In the lab, Ga2Te5 (I4/m) shows a smallest direct gap of 1.36 eV (film, optical absorption corrected for scattering). Within RS-DDH, Ga2Te5 (space group I4/m) (+1.12% shear strain between [001] and [100]) is found to have a calculated Eg^dir of 1.523 eV.

Within PBEsol, triclinic H2 K1 O6 Rb1 S2 (space group P1) (+1.5% uniaxial strain parallel to [001]) is found to have a calculated Eg^dir of 4.883 eV.

monoclinic Na2 Pt4 S5 Se1 (space group Cm) was studied in HSE06, where its calculated Eg^dir equals 1.919 eV.

Within r2SCAN, triclinic Al3 Au1 O6 (space group P1̄) is found to have a calculated Eg^dir of 2.123 eV.

PbSnBeSe3 (space group P21/m) was studied in HSE06, where its calculated Eg^dir equals 1.832 eV.

Within HSE06@PBE, Pb2ZrSnO6 (space group Pm) is found to have a calculated Eg^dir of 3.806 eV.

Within DD-RSH-CAM, triclinic C₁₄N₂H₆SeO (space group P1) is found to have a calculated Eg^dir of 2.964 eV.

As measured, BaSi2 (Pnma) has a smallest direct gap of 1.39 eV (film, 500 nm, 295 K, direct absorption edge from photocurrent spectrum). Within sX-LDA, orthorhombic barium disilicide (P = 6 GPa) is found to have a calculated Eg^dir of 0.873 eV.